First-principles data

Ti5Co (Cmcm), (100) surface, no spin by DFT-r2SCAN => surface energy 2.08 J/m²
Th3B2C3 (P2/m) by r2SCAN+rVV10 => volume 16.0 Å³ per atom
niobium gallium germanide NbGaGe (#43), (111) surface by DFT-r2SCAN => surface energy 1.59 J/m²
rubidium lithium telluride RbLiTe (#129) by r2SCAN+rVV10 => energy of formation -1.25 eV per atom
SrMg2Bi2 (P-3m1) by r2SCAN+rVV10, quasi-harmonic to first order => mean linear thermal expansion at 300 K by r2SCAN 14.0 10⁻⁶/K, mean linear thermal expansion from 300 to 1000 K by r2SCAN 14.5 10⁻⁶/K, mean Grüneisen parameter at 300 K by r2SCAN 1.27, thermal pressure coefficient at 300 K by r2SCAN 1.58 MPa/K
cobalt indium carbide Co3InC (#221), (110) surface by DFT-r2SCAN => surface energy 2.12 J/m²
palladium selenide Pd7Se2 (#14) by DFT-r2SCAN => energy of formation -0.17 eV per atom
scheelite-type zirconium orthogermanate by the RPA on formation and cohesion (on r2SCAN's orbitals) (remark: from hcp Zr) => formation energy by the RPA -2.82 eV per atom
Ti2AlN MAX phase, (10-10) surface by DFT-r2SCAN => surface energy 1.87 J/m²
P2O3F4 (difluorophosphoric anhydride) (#54), (101) surface by r2SCAN+rVV10 => surface energy 0.19 J/m²
Cu2CoTeO6 (#24) by r2SCAN+U => bulk modulus 166 GPa
K2S2O6 (P321) by DFT-r2SCAN => volume 17.4 Å³ per atom [experiment: volume 17.40 Å³/atom (diffraction)]